Calculated properties

HISS gives the (0 1 0) facet of monoclinic Al₄CoCu₂ (Cm) (5.5 Å thick film) a net spin moment of 0.2 Bohr magnetons per atom.
DFT-PBEsol predicts that orthorhombic Cl₅CsNiRb (Imm2) has a net spin moment of 0.1 Bohr magnetons per atom.
rVV10+U+SOC gives the (001) surface of Cd2CuP2O8 (P-1) (6.5 Å film) a net spin moment of 0.1 Bohr magnetons per atom.
DFT-HSE06 predicts that the (1 1 0) facet of tetragonal AgCoHf₄ (P4/mmm) (6.7 Å thick film) has a net spin moment of 0.3 Bohr magnetons per atom.
DFT-HSE06 predicts that CoPt3 (Pm-3m) has a net spin moment of 0.8 Bohr magnetons per atom. As measured, CoPt3 (Pm-3m) has a saturation moment per atom of 0.7 μB.
DFT-PBEsol predicts that trigonal MnNiO₈S₂ (P-3m1) has a net spin moment of 0.6 Bohr magnetons per atom.
DFT-PBEsol gives the (10-10) facet of hexagonal CrHfP (P-62m) (5.7 Å thick film) a net spin moment of 0.5 Bohr magnetons per atom.
r²SCAN+rVV10 gives triclinic AsMnSe₄ (P-1) a net spin moment of 0.4 Bohr magnetons per atom.
WC gives the (001) surface of Fe3Pt2 (I4/mmm) (9.2 Å film) a net spin moment of 2.0 Bohr magnetons per atom.
DFT-PBEsol gives the (10-10) facet of hexagonal CrFe₃Nb₂ (P6₃/mmc) (8.3 Å thick film) a net spin moment of 0.5 Bohr magnetons per atom.
DFT (LDA) predicts that the (100) surface of VO2 (I4/m) (5.0 Å film) has a net spin moment of 0.3 Bohr magnetons per atom.
HSE03 gives a (110) film of Au₂MgMn (roughly 9 Å in thickness, outermost Mg sites occupied by Zn) a net spin moment of 1.2 Bohr magnetons per atom.
DFT-r2SCAN gives the (010) surface of AgTl2CrCl6 (C2/m) (6.9 Å film) a net spin moment of 0.3 Bohr magnetons per atom.
HSE03 predicts that orthorhombic AgCeSi₂ (Cmcm) has a net spin moment of 0.2 Bohr magnetons per atom.
SOGGA predicts that the (1 1 0) facet of cubic FeGaMn₂ (Fm-3m) (4.1 Å thick film) has a net spin moment of 2.2 Bohr magnetons per atom.
DFT-r2SCAN predicts that rhombohedral AgBr₆MnSnTl (R3) has a net spin moment of 0.5 Bohr magnetons per atom.